Simulation summary

Li2GeO3 (Cmc21) by r²SCANh → a-axis length 9.563 Å, b-axis lattice constant 5.435 Å, lattice parameter c 4.835 Å [experimental value: a = 9.634, b = 5.481, c = 4.843 Å (diffraction, on the paper's own axes)]
MgFe2O4 (Imma) by r²SCAN0 → a-axis length 5.890 Å, b-axis lattice constant 5.884 Å, lattice parameter c 8.314 Å
alpha-As by vdW-DF2 (remark: it relaxed far from the starting structure) → a-axis length 3.823 Å, lattice parameter c 13.621 Å [experimental value: a = 3.77, c = 10.57 Å (A7, 298 K)]
NbCo3 (P63mc, No. 186) by DFT (LDA) → a-axis length 4.600 Å, lattice parameter c 15.058 Å
BiO(IO3) (Pca21, No. 29) by r²SCAN0 → a-axis length 5.639 Å, b-axis lattice constant 11.108 Å, lattice parameter c 5.726 Å [experimental value: a = 5.658, b = 11.039, c = 5.748 Å (296 K, diffraction, on the paper's own axes)]
Cs2MgSn3Se8 (P212121) by BEEF-vdW → a-axis length 8.141 Å, b-axis lattice constant 13.663 Å, lattice parameter c 18.993 Å [experimental value: a = 7.905, b = 12.766, c = 18.474 Å (293 K, diffraction, on the paper's own axes)]
Ag2MoI4O14 (C2/c) by optB86b-vdW → a-axis length 12.378 Å, b-axis lattice constant 5.673 Å, lattice parameter c 17.396 Å, lattice angle β 98.97 deg
YCl3 (C2/m, No. 12) by DFT (r2SCAN) → a-axis length 6.931 Å, b-axis lattice constant 11.968 Å, lattice parameter c 6.586 Å, lattice angle β 109.97 deg [experimental value: a = 6.92, b = 11.94, c = 6.44 Å (diffraction, on the paper's own axes)]